First-principles data

We ran DFT (PBEsol) on rhombohedral YAlO3 (yttrium orthoaluminate) (space group R32) (uniaxially strained by -1.2% along [1-100]) (remark: without LO-TO splitting) and found that its highest Γ-point phonon frequency is 698 cm⁻¹.
When BiIn2GaS6 (space group R3) is calculated with BLYP, the harmonic average of the effective mass of holes over crystal directions is 0.765 m0.
We ran WC on Ni3Te2 (space group P21/m) (+1% biaxial strain in the (001) plane) and found that its theoretical energy gap is 0.00 eV.
When Mo3VSe4Te4 (space group Cm) (+1% uniaxial strain along [100]) is calculated with DFT (PBEsol), the N(E) within ~0.4 eV of EF is 0.498 states/eV per atom.
When trigonal ordered Cd0.875Zn0.125Te (space group P3m1) is calculated with Stillinger-Weber (force field) (remark: without LO-TO splitting), the highest Γ-point phonon frequency is 259 cm⁻¹.
We ran DFT (PBEsol) on tetragonal AgCuS (silver copper sulfide) (space group P4/nmm) (+2.4% equibiaxial strain in (100)) and found that its unit-cell edge length c is 6.149 Å, its density is 7.255 g/cm3, its mean nearest-neighbor separation is 2.460 Å, its shortest bond length from Ag to its first coordination sphere is 2.597 Å, its first-shell Ag bond distance (max.) is 2.900 Å and its lattice strain perpendicular to the (100) planes is -3.110 %. When unstrained AgCuS (stromeyerite, Cmcm) is measured, the density is 6.33 g/cm³ (calculated from X-ray cell).
We ran DFT (PBE) on monoclinic CuSn4AuBi4 (space group C2) (+2.4% equibiaxial strain in (001)) and found that its mean atomic volume is 28.7 Å³ per atom.
We ran DFT (PBE) on orthorhombic Cu3PAs (space group Pmm2) (remark: without LO-TO splitting) and found that its highest Γ-point phonon frequency is 345 cm⁻¹.
We ran DFT (PBE) on rhombohedral CuTlC2O6 (space group R-3) and found that its formation energy is -1.04 eV/atom.
We ran DFT (PBEsol) on hexagonal HfMoN2 (space group P-6m2) (at 12 GPa) and found that its lattice parameter a is 2.890 Å, its unit-cell edge length c is 5.713 Å, its density is 12.16 g/cm3, its mean nearest-neighbor separation is 2.165 Å, its shortest bond length from N to its first coordination sphere is 2.133 Å and its first-shell N bond distance (max.) is 2.262 Å.
When cubic PdTe2 (palladium ditelluride) (space group Pa-3) is calculated with DFT (PBE), the mean atomic volume is 25.0 Å³ per atom. When PdTe2 (P-3m1) is measured, the volume is 23.90 Å³/atom (113 K, diffraction).
We ran PET-OMAD-S (machine-learned potential) on monoclinic ordered Hf1.5Zr1.5N2 (space group C2/m) (+3% axial strain along [001] at fixed cross-section) and found that its E_strained − E_unstrained is 13.05 meV per atom and its applied uniaxial stress (σ > 0 for tension) is 9.678 GPa.
We ran MACE-MPA-0 (machine-learned potential) on tetragonal Nb5Ge3 (-1% equibiaxial strain in (001)) and found that its E_strained − E_unstrained is 3.856 meV per atom and its average of the two in-plane principal stresses (tension taken as positive) is -3.723 GPa.
When rhombohedral Ba2LaSbO6 (space group R-3) is calculated with DFT (PBEsol), the static k value is 23.7. As measured, it has a static permittivity of 15.8 (polycrystal, resonant modes of a filled microwave cavity).
When B2 ScRu (space group Pm-3m) (-1.5% biaxial strain in the (001) plane) is calculated with CHGNet 0.3.0 (machine-learned potential), the E_strained − E_unstrained is 2.841 meV per atom and the average of the two in-plane principal stresses (tension taken as positive) is -1.939 GPa.
When Ge2N2O (space group Cmc21) (-2.4% biaxial strain in the (100) plane) is calculated with HSE06@PBE, the theoretical energy gap is 4.14 eV.